First-principles data

- PbGeAs2 in I-42d, tetragonal: LDA (remark: without LO-TO splitting) top zone-centre optical mode 269 1/cm
- CaLiBO3 in P-1, triclinic: PBEsol (remark: without LO-TO splitting) top zone-centre optical mode 1256 1/cm
- MgZnHfTiN4 in P2/m, -1.2% biaxial strain in the (001) plane: r2SCAN (remark: without LO-TO splitting) top zone-centre optical mode 716 1/cm
- In5N2P2As in R3m, rhombohedral: PBEsol (remark: without LO-TO splitting) top zone-centre optical mode 509 1/cm
- 4H-ZnS in P63mc, +2.4% uniaxial strain along [11-20]: PBEsol (remark: without LO-TO splitting) top zone-centre optical mode 335 1/cm [experimental value: unstrained ZnS (F-43m): highest zone-centre phonon = 278 cm⁻¹ (at 16 K, by Raman scattering)]
- In2ZnSiP4 in I-42m, tetragonal: PBEsol (remark: without LO-TO splitting) top zone-centre optical mode 447 1/cm
- Hg3MgTeSe3 in Cm, monoclinic: PBEsol (remark: without LO-TO splitting) top zone-centre optical mode 274 1/cm
- Ga2Cu2HfMg in P-3m1, trigonal: PET-OMAD-S (machine-learned potential) (remark: without LO-TO splitting) top zone-centre optical mode 276 1/cm
- CB4Cl6O in R3m, rhombohedral: SevenNet-0+D3(BJ) (machine-learned potential) (remark: without LO-TO splitting) top zone-centre optical mode 2220 1/cm
- Mo2Ta3 in R-3m, rhombohedral: r2SCAN (remark: without LO-TO splitting) top zone-centre optical mode 238 1/cm
- AlCoRhZr in F-43m, cubic: HSE06 (remark: not the ground state; without LO-TO splitting) top zone-centre optical mode 277 1/cm
- AuAgO2 in Pmmm, orthorhombic: LDA (remark: without LO-TO splitting) top zone-centre optical mode 571 1/cm
- AlNi2Ta in Fm-3m, cubic, (001) biaxial strain, ε_∥ = +1%, ε_⊥ = 0: r2SCAN (remark: without LO-TO splitting) top zone-centre optical mode 300 1/cm
- In2SrBa2O6 in C2/m, monoclinic: SevenNet-0 (machine-learned potential) (remark: without LO-TO splitting) top zone-centre optical mode 604 1/cm
- NbRh2 in Cmcm: PBEsol (remark: without LO-TO splitting) top zone-centre optical mode 217 1/cm
- ordered Mg0.4Cd0.6Te in R3m, rhombohedral, biaxial ε_∥ = -1%, (10-10) plane: PBEsol (remark: without LO-TO splitting) top zone-centre optical mode 273 1/cm
- ZrTe in P4/nmm: PET-OMAD-S (machine-learned potential) (remark: doubtful: it relaxed to a cell whose proportions differ from the given one's by over 8%; without LO-TO splitting) top zone-centre optical mode 195 1/cm
- Cd2Hg2ZnS5 in I-4m2, -1.5% biaxial strain in the (001) plane: HSE06 (remark: without LO-TO splitting) top zone-centre optical mode 306 1/cm
- Al2GaPAs2 in Immm, orthorhombic: GFN1-xTB (tight binding) (remark: without LO-TO splitting) top zone-centre optical mode 266 1/cm
- Au4SrP2 in R-3m, rhombohedral: PBEsol (remark: without LO-TO splitting) top zone-centre optical mode 226 1/cm
- NiGe in Pmmn: PBEsol (remark: without LO-TO splitting) top zone-centre optical mode 249 1/cm
- Mn2Ge in P6_3/mmc, hexagonal, +4.5% shear deformation between [0001] and [11-20]: HSE06 (remark: doubtful; without LO-TO splitting) top zone-centre optical mode 223 1/cm
- IrWTa2 in Fm-3m, cubic: LDA+SOC (remark: without LO-TO splitting) top zone-centre optical mode 183 1/cm
- InCu2Zr in Pmmm, orthorhombic: PBEsol (remark: without LO-TO splitting) top zone-centre optical mode 196 1/cm
- NO2 in Im-3, at 2 GPa: PET-MAD-S 1.6+D3(BJ) (machine-learned potential) (remark: without LO-TO splitting) top zone-centre optical mode 1795 1/cm [experimental value: NO2 (Im-3) at ambient pressure: highest zone-centre phonon = 1724 cm⁻¹ (Raman)]
- NbHfCo4Si4 in Cmmm, orthorhombic: PBEsol (remark: without LO-TO splitting) top zone-centre optical mode 550 1/cm
- Al2Mg2Ca in I4/mmm, tetragonal: r2SCAN (remark: without LO-TO splitting) top zone-centre optical mode 363 1/cm
- Br in P2_1/c, monoclinic: LDA (remark: without LO-TO splitting) top zone-centre optical mode 238 1/cm [experimental value: Br (Cmce): highest zone-centre phonon = 301 cm⁻¹ (Raman spectroscopy)]
- In3AlP3Bi in Cm: PET-OMat-S+D3(BJ) (machine-learned potential) (remark: without LO-TO splitting) top zone-centre optical mode 396 1/cm
- AgCuY2C in P4/mmm, tetragonal: MACE-MPA-0 (machine-learned potential) (remark: without LO-TO splitting) top zone-centre optical mode 600 1/cm
- MgHg4S4Se in R3m, -0.8% biaxial strain in the (0001) plane: r2SCAN (remark: without LO-TO splitting) top zone-centre optical mode 359 1/cm
- Sr2Se3 in I41md, on the lattice of Ba2Se3: r2SCAN (remark: without LO-TO splitting) top zone-centre optical mode 261 1/cm